Calculated properties

According to r²SCAN, CsTlI2 in R3m has a formation enthalpy of -1.36 eV per atom. According to mBEEF, GeSi4C in Cm has a formation enthalpy of 0.19 eV per atom. According to HSE06, InAlZn₄Sr₂Si₂ in C2 has a formation enthalpy of -0.31 eV per atom. At the PBEsol level, CdCaSi in P4/nmm shows a formation enthalpy of -0.36 eV per atom. At the LDA level, Sn₂CdPbSe₄ in C2/m shows a formation enthalpy of -0.42 eV per atom. According to PBEsol, LiRu₂W in Fm3̄m has a formation enthalpy of -0.01 eV per atom. At the PBEsol level, La6MoSe12 in R-3 shows a formation enthalpy of -1.53 eV per atom. According to TPSS, AlCuNiPd in I4̄m2 has a formation enthalpy of -0.48 eV per atom. According to RPA@r2SCAN, CuZnZr in P6̄m2 has a formation enthalpy of -0.21 eV per atom. According to rev-vdW-DF2, SrCu in R-3m has a formation enthalpy of -0.12 eV per atom. At the r2SCAN+SOC level, ZnIr₂Ge in P4/mmm shows a formation enthalpy of -0.15 eV per atom. At the PBEsol level, MgLa2Hg3 in P4/mmm shows a formation enthalpy of -0.49 eV per atom. According to rev-vdW-DF2, In₂Sn₂STe₄ in P3̄m1 has a formation enthalpy of -0.32 eV per atom. At the WC level, Hf₂CO in I4₁/amd shows a formation enthalpy of -1.89 eV per atom. According to MACE-MPA-0 (machine-learned potential), Ni₂CaLa₂ in Cmmm has a formation enthalpy of -0.27 eV per atom. According to r2SCAN+D3(BJ), GeP in R3m has a formation enthalpy of -0.01 eV per atom. When GeP (C2/m) is measured, the formation enthalpy is -24.37 kJ/mol (298 K, dissociation pressure). According to HSE06+D3(BJ), ordered SnS₁.₅Te₀.₅ in C2/m has a formation enthalpy of -0.45 eV per atom. According to PET-OMAD-S (machine-learned potential), In₂AgSb in Cm has a formation enthalpy of 0.07 eV per atom. According to r²SCAN, AuAg₂Na₃C₆ in C2/m has a formation enthalpy of 0.25 eV per atom. According to rVV10, ordered HfTe₀.₂₅Se₀.₇₅ in I4mm has a formation enthalpy of -0.87 eV per atom. According to PBEsol, Al₃BSb₄ in Amm2 has a formation enthalpy of 0.13 eV per atom. According to PBEsol, Pt₃Rh₂La in Cmmm has a formation enthalpy of -0.58 eV per atom. At the PBEsol level, AlB2-type MgB2 in P6/mmm shows a formation enthalpy of -0.13 eV per atom. As measured, it has a formation enthalpy of -51.5 kJ/mol, or -0.178 eV/atom (calorimetry). According to HSE06, ZnMgSi₂P₄ in Cm has a formation enthalpy of -0.38 eV per atom. According to rMS-RPBEl, ordered GaP₀.₈₇₅As₀.₁₂₅ in P3m1 (remark: doubtful: it includes the strain energy of another functional's geometry) has a formation enthalpy of -0.38 eV per atom. At the r2SCAN+rVV10 level, MoVSe₃Te in P3m1 shows a formation enthalpy of -0.67 eV per atom. According to PET-OMat-S (machine-learned potential), RbCN in Pmmn has a formation enthalpy of -0.34 eV per atom. As measured, RbCN (Fm-3m) has a formation enthalpy of -117 kJ/mol (298.15 K). At the AM05 level, Ga₂Co₃Sr in P6/mmm shows a formation enthalpy of -0.13 eV per atom. According to PET-OMat-S (machine-learned potential), GaNi₆Hf in P4/mmm has a formation enthalpy of -0.42 eV per atom. At the r2SCAN+D3(BJ)-ATM level, Ta₃NaLi₂O₉ in P3̄m1 shows a formation enthalpy of -2.84 eV per atom. At the PBEsol level, RhRu₃ in Pm3̄m shows a formation enthalpy of 0.07 eV per atom. According to SevenNet-0 (machine-learned potential), Ni₂CuAl₃ in Imma has a formation enthalpy of -0.42 eV per atom.